Al4N3F3 (space group C2) by SevenNet-0 (machine-learned potential) -> volume 10 Å³ per atom
lonsdaleite Si, -1% biaxial strain in the (10-10) plane by SCC-DFTB (tight binding) -> electron effective mass 0.12 electron masses; vs experiment: unstrained Si (phase not stated): electron mass = 0.19 m_e (light electrons (smaller of two masses))
cubic perovskite BaPbO3 by PBEsol -> formation energy -1.8 eV per atom
ordered Zr0.5Hf0.5Si2 (space group C2/m), on the lattice of ZrTiSi4 by r2SCAN -> density of states within about 0.4 eV of the Fermi level 0.243 states/eV per atom
ZnSiN2 (space group P-6m2), at 12 GPa by r2SCAN+D3(BJ) -> change in volume -8.049 %
ordered K3P0.5As0.5 (space group P-6m2) by PET-OMat-S (machine-learned potential) -> bulk modulus 13 GPa
ordered W0.25Mo0.75Te2 (space group P-6m2), +3% uniaxial strain along [1-100], other dimensions held by rVV10 -> mean distance to the nearest neighbour 2.771 Å, shortest distance from Te to its first shell of neighbours 2.771 Å, longest distance from Te to its first shell of neighbours 2.793 Å
Hf3SiNb2N6 (space group P-3m1), +1% uniaxial strain along [11-20] by PBEsol -> volume 11 Å³ per atom
w-AlN, +1% biaxial strain in the (0001) plane by PBEsol -> mean electronic relative permittivity 4.593; vs experiment: unstrained AlN (P63mc): electronic permittivity = 4.6
anatase HfO2 (space group I4_1/amd) by PBEsol (remark: without LO-TO splitting) -> highest zone-center phonon 656 cm⁻¹; vs experiment: HfO2 (P21/c): highest zone-centre phonon = 773 cm⁻¹ (Raman scattering)
Cd2Hg2Se3Te (space group Pm) by Stillinger-Weber (force field) -> bulk modulus 50 GPa
ordered NiGe0.125Si0.875 (space group Cm), +1.6% biaxial strain in the (001) plane by r2SCAN -> volume 12 Å³ per atom